Crystal  Symmetry  System  Theory  Remark  Result  experimental value
MnLiCs<sub>2</sub>C<sub>6</sub>N<sub>6</sub>  Fm-3m  -3% strain along [110], no Poisson relaxation  PBE  -  largest on-site spin moment 1.790 μB; strain energy 2.079 meV/atom; applied uniaxial stress (σ > 0 for tension) -1.031 GPa  -
Ni<sub>2</sub>Ca<sub>2</sub>SiO<sub>7</sub>  P-42<sub>1</sub>m  -  PBE+U  -  largest on-site spin moment 2.040 μB  -
V<sub>4</sub>MnCs<sub>2</sub>O<sub>13</sub>  I4mm  -  PBE+U  -  largest on-site spin moment 2.710 μB  -
CrCu<sub>2</sub>MgF<sub>7</sub>  Imma  -  r²SCAN  -  largest on-site spin moment 2.920 μB  -
Fe<sub>2</sub>OSe  Cmmm  +2% biaxial strain parallel to (001), zero out-of-plane strain  optB86b-vdW+U  -  largest on-site spin moment 3.524 μB  -
NiAs-type manganese(II) selenide  -  biaxially strained by +2% in the (0001) plane  PBE  -  largest on-site spin moment 3.974 μB; strain energy 4.382 meV/atom; ⟨σ<sub>∥</sub>⟩ (tension positive) 2.114 GPa  -
NiBr2  -  sheet, on the lattice of NiCl2  PW91+U  -  largest on-site spin moment 1.635 μB  -
EuIr$_2$P$_2$  P3$_2$21, #154  -  PBE+U  -  largest on-site spin moment 6.700 μB  -
VLi<sub>2</sub>O<sub>2</sub>  C2/m  -  PBEsol  doubtful  largest on-site spin moment 2.271 μB  -
cubic dimanganese trioxide  -  -  PBE+U  -  largest on-site spin moment 4.000 μB  Mn2O3 (Pbca): ordered moment = 4.2 μB (for Mn, 2 K, neutron powder diffraction)
K2In2Cr2O7  P-3m1  -  r²SCAN  -  largest on-site spin moment 2.760 μB  -
Cr<sub>2</sub>AgLiO<sub>4</sub>  P6<sub>3</sub>/mmc  -  r²SCAN  -  largest on-site spin moment 2.920 μB  -
Tl4Fe3CoO8  P2  -  PBE+U  -  largest on-site spin moment 4.260 μB  -
AlNiRbF<sub>6</sub>  Imma  -  r²SCAN  -  largest on-site spin moment 1.770 μB  -
CsNa2CoF5  P4/mbm  -  r²SCAN  -  largest on-site spin moment 2.700 μB  -
Rb2CrMnF10  Pmc21  -  r²SCAN  -  largest on-site spin moment 2.790 μB  -
HfVS4  C2/m  spins ferromagnetic  HSEsol  -  largest on-site spin moment 1.003 μB  -
Bi<sub>2</sub>V<sub>4</sub>O<sub>9</sub>  Pbam  -  r²SCAN  -  largest on-site spin moment 1.940 μB  -
CrCl3  -  sheet, +1.5% biaxial strain in its plane  MS2  -  largest on-site spin moment 2.701 μB  -
CrAsS4  -  sheet, +1.5% biaxial strain in its plane  PBEsol  not the ground state  largest on-site spin moment 2.491 μB; strain energy 2.997 meV/atom; average in-plane stress (tensile positive) 1.083 N/m  -
FeMoAs<sub>8</sub>  P-31c  -  PBE  -  largest on-site spin moment 0.000 μB  -
corundum-type vanadium trioxide  R-3c  -  LDA  -  largest on-site spin moment 0.990 μB  ordered moment = 1.2 μB (for V)
GaCoBa<sub>3</sub>O<sub>6</sub>  R-3c  -  PBE+U  -  largest on-site spin moment 0.000 μB  -
FeNiLuO<sub>4</sub>  R3m  biaxially strained by -3% in the (0001) plane  PBE  -  largest on-site spin moment 2.560 μB; strain energy 15.44 meV/atom; ⟨σ<sub>∥</sub>⟩ (tension positive) -7.649 GPa  -
VNiNa<sub>2</sub>O<sub>4</sub>  C2/m  -  LDA  -  largest on-site spin moment 1.327 μB  -
MnNaK<sub>2</sub>F<sub>6</sub>  I4/mmm  -  r²SCAN  -  largest on-site spin moment 3.730 μB  -
sodium iron trifluoride (NaFeF<sub>3</sub>)  Cmcm  -  PBE+U  -  largest on-site spin moment 3.657 μB  NaFeF3 (Pnma): ordered moment = 4.25 μB (for Fe, at 2 K, by neutron diffraction, on a powder)
Co<sub>7</sub>Sc<sub>2</sub>B<sub>3</sub>  P6/mmm  -  PBE  -  largest on-site spin moment 1.600 μB  -
MnLi<sub>4</sub>O<sub>4</sub>  Cmcm  -  r²SCAN  -  largest on-site spin moment 2.720 μB  -
PtMnLu<sub>2</sub>O<sub>6</sub>  P2<sub>1</sub>/c  -  r²SCAN  -  largest on-site spin moment 4.380 μB  -
CrVCl<sub>6</sub>  -  two-dimensional (2D) nanosheet, +0.5% in-plane uniaxial strain perpendicular to the shortest lattice vector  HSE06  -  largest on-site spin moment 2.954 μB  -
Li2SnMn3O8  Cc  -  r²SCAN  -  largest on-site spin moment 3.710 μB  -